First-principles data

cubic TaZnLaSrO6 (space group F-43m)
functional: MACE-MPA-0 (machine-learned potential)
volume: 13.2 Å³/atom

AuCd2 (space group Fm-3m)
functional: r2SCAN meta-GGA
volume: 22.9 Å³/atom

purple plague (AuAl2) (space group Fm-3m), at 4 GPa
functional: rev-vdW-DF2
volume: 17.8 Å³/atom
measured: AuAl2 (Fm-3m) at ambient pressure: volume 18.00 Å³/atom (diffraction)

trigonal PtTiRb4Br12 (space group P-3m1)
functional: DFT (PBEsol)
volume: 32.1 Å³/atom